Calculated properties

| crystal | space group | case | method | remark | result | observed |
|---|---|---|---|---|---|---|
| thorium ruthenium germanide (ThRu2Ge2) | I4/mmm, tetragonal | (100) surface, 8.5-Å-thick slab | LDA | - | density of states N(E) averaged over approximately E_F ± 0.2 eV 0.711 states/eV per atom | - |
| InGaO3 | - | (100) film, about 13 Å thick (on the ordered crystal's own axes) | PBE | - | electron affinity χ 4.8 eV | - |
| CdSe | Fm-3m | (110) surface, 8.0 Å film | RPBE | - | IP 4.9 eV | CdSe (wurtzite, P63mc): ionisation energy = 6.62 eV ((110) face, photothreshold) |
| zirconium molybdenum phosphide (ZrMoP) | P-62m, hexagonal | (10-10) surface, 6.0-Å-thick slab | PBEsol | - | E_vac − E_F 3.9 eV | - |
| rhombohedral perovskite lanthanum aluminate | - | - | LDA | - | orientationally averaged electronic relative permittivity ε_r,∞ 4.742; directionally averaged long-wavelength refractive index 2.178; refractive index difference n_e − n_o -0.015 | electronic permittivity = 4.51 (perovskite, single crystal, FTIR reflectivity with factorized TO-LO fit), refractive index = 2 (at 1240 nm, spectroscopic ellipsometry) |
| BAs | - | sheet | PBE | - | lattice parameter a 3.390 Å; thickness between the outermost atoms 0.000 Å | - |
| Zr3Sn intermetallic | Fm-3m, cubic | neutral Zr on the Sn site, supercell of 32 atoms, under zirconium-rich conditions | PBEsol | - | defect formation energy 0.3 eV | - |
| zirconium platinum germanide (ZrPtGe2) | Pmn21, orthorhombic | - | PW91 | doubtful: it includes the strain energy of another functional's geometry | E_f -0.5 eV per atom | - |
| CoNiGe2 | Pmn21 | (010) surface, 10.5 Å film | PBEsol | - | E_vac − E_F 4.7 eV | - |
| Pb3SnSSe2Te | Pmmm, orthorhombic | neutral Te on the S site, 32-site supercell, all Δμ = 0 relative to the elemental phases | PBE | - | defect formation energy 0.6 eV | - |
| Ga2Cu | Fm-3m | - | PW91 | - | density of states N(E) averaged over approximately E_F ± 0.2 eV 0.310 states/eV per atom; Fermi-surface average of v_F 12.42 10⁵ m/s | - |
| In3P2As | I-4m2, tetragonal | - | PET-OMat-S (machine-learned potential) | without LO-TO splitting | highest phonon wavenumber at q = 0 (without LO–TO splitting) 302 cm^-1 | - |
| indium aluminum phosphide (InAlP2) | Cm, monoclinic | - | PBEsol | - | cell volume per atom 23 A^3/atom | - |
| boron nitride (BN) | P-6m2, hexagonal | - | HSE06@PBE | - | theoretical largest spacing between adjacent energy levels near the Fermi level 5.662 eV; theoretical highest occupied to lowest unoccupied eigenvalue gap 5.662 eV | optical gap = 6.04 eV (deep-UV cryogenic micro-photoluminescence of the exciton) |
| titanium niobium aluminum carbide (TiNbAlC) | P-6m2, hexagonal | - | LDA | doubtful: it includes the strain energy of another functional's geometry | E_f -0.7 eV per atom | - |
| gallium aluminum nitride (GaAl3N4) | Cm, monoclinic | - | PBE | - | cell volume per atom 11 A^3/atom | - |
| tungsten vanadium sulfide (WVS4) | P-6m2, hexagonal | Nb on the W site, sublattice concentration 1/4 | vdW-DF-C09 | doubtful: it includes the strain energy of another functional's geometry | substitution energy -0.7 eV | - |
| PtCu4 intermetallic | R-3m, rhombohedral | (10-11) surface, 6.8-Å-thick slab | revPBE | doubtful: it includes the strain energy of another functional's geometry | γ_surf 1.7 J/m² | - |
| pyrite-type germanium dioxide | - | (001) surface, 4.8-Å-thick slab | PBEsol+D3 | - | IP 7.6 eV | - |
| 2H-gallium phosphide | - | (10-10) surface, 13.4-Å-thick slab | PBE+D3(BJ) | - | electron affinity χ 3.8 eV | GaP (cubic, F-43m): electron affinity = 4 eV |
| gold copper antimonide (AuCuSb2) | P-3m1, trigonal | - | PET-OMat-S (machine-learned potential) | - | cell volume per atom 22 A^3/atom | - |
| AgScP2S6 | P-31c, trigonal | nanosheet, 2-layer slab | LDA | - | effective mass of electrons 1.81 m₀ | - |
| WMoSe3S | - | sheet | HSE06 | - | theoretical E_gap 2.0 eV | - |
| potassium yttrium tetrafluoride (KYF4) | R-3m, rhombohedral | - | PBE | - | E_f -3.7 eV per atom | - |
| AlCu intermetallic | R-3m, rhombohedral | (11-20) surface, 4.1-Å-thick slab | LDA | - | theoretical E_gap 0.0 eV | bulk AlCu (C2/m): band gap = 0 eV (metallic, no gap) |
| ThSiO4 | I41/amd | (100) surface, 10.7 Å film | LDA | - | IP 7.2 eV | - |
| Ba2PCl | R-3m, rhombohedral | (11-20) surface, 6.9-Å-thick slab | PBE | - | IP 2.9 eV | - |
| BiSrO2Br | Cmcm, orthorhombic | (100) surface, 8.8-Å-thick slab | HSE06 | - | IP 6.5 eV | - |
| WMoNbZr3N6 | Cm, monoclinic | - | LAK | doubtful: it includes the strain energy of another functional's geometry | energy relative to the composition-weighted average of Zr3NbMo2N6 and Zr3NbW2N6 in their Cm forms 13.25 meV per atom | - |
| Zn2PBr | R3m, rhombohedral | nanosheet, 2-layer slab | PBE+D3(BJ) | doubtful | IP 4.1 eV | - |
| CuAl2-type chromium diantimonide | - | (101) surface, 10.8-Å-thick slab | MACE-MPA-0 (machine-learned potential) | - | γ_surf 0.5 J/m² | - |
| lead zirconium titanium oxide (Pb3ZrTi2O9) | Cm, monoclinic | neutral vacant Ti site (6-fold site), 30-atom supercell | PBEsol | - | mean outward relaxation of the nearest neighbours around the defect 0.220 Å; maximum host-atom displacement Δr_max 1.168 Å | - |